r2SCAN+SOC predicts that WC-type ZrSe has a density of states N(E) averaged over approximately EF ± 0.2 eV of 0.092 states/eV per atom.
hybrid DFT (HSE06) gives MgTiPtZn (F-43m, no. 216) a density of states N(E) averaged over approximately EF ± 0.2 eV of 0.375 states/eV per atom, an avg. Fermi velocity vF of 3.557 10⁵ m/s, a Voigt–Reuss–Hill shear modulus of 55.57 GPa, an E_VRH of 146.1 GPa, an elastic modulus C11 of 167.1 GPa and an elastic modulus C12 of 113.6 GPa.
DFT (PBEsol) gives Ti2CoAl3 (R-3m, no. 166) (pressure: 4 GPa) a density of states N(E) averaged over approximately EF ± 0.2 eV of 1.015 states/eV per atom.
DFT (r2SCAN) gives Mo (Im-3m) (-1.5% uniaxial strain along [001]) a density of states N(E) averaged over approximately EF ± 0.2 eV of 0.574 states/eV per atom, an avg. Fermi velocity vF of 8.322 10⁵ m/s, a free-carrier plasma energy averaged over all directions of 8.717 eV, an in-plane Drude plasma frequency of 8.684 eV, a ħω_p,c of 8.783 eV and a product of resistivity and electron mean free path, averaged over directions of 6.193 10⁻¹⁶ Ω m². Experimentally, Mo (Im-3m) has a product of resistivity and mean free path of 7.7 10⁻¹⁶ Ω m² (film, 295 K, by Fuchs' model, Fuchs-Sondheimer fit of resistivity against thickness). Experimentally, unstrained Mo (Im-3m) has a plasma energy of 7.5 eV and a plasma energy of 7.46 eV (by Drude fit to optical constants).
DFT (r2SCAN) gives TaV2Mo3 (Cmmm) a density of states N(E) averaged over approximately EF ± 0.2 eV of 0.687 states/eV per atom, a free-carrier plasma energy averaged over all directions of 7.412 eV and a product of resistivity and electron mean free path, averaged over directions of 6.884 10⁻¹⁶ Ω m².
AM05 gives CGeSi6 (R3m) a density of states N(E) averaged over approximately EF ± 0.2 eV of 0.059 states/eV per atom.
hybrid DFT (HSE06) predicts that Ca4Ni (Pm-3m, no. 221) has a density of states N(E) averaged over approximately EF ± 0.2 eV of 0.549 states/eV per atom.
hybrid DFT (HSE06) gives La4Au3Zn (P4/mmm, no. 123) (pressure: 8 GPa) a density of states N(E) averaged over approximately EF ± 0.2 eV of 0.637 states/eV per atom.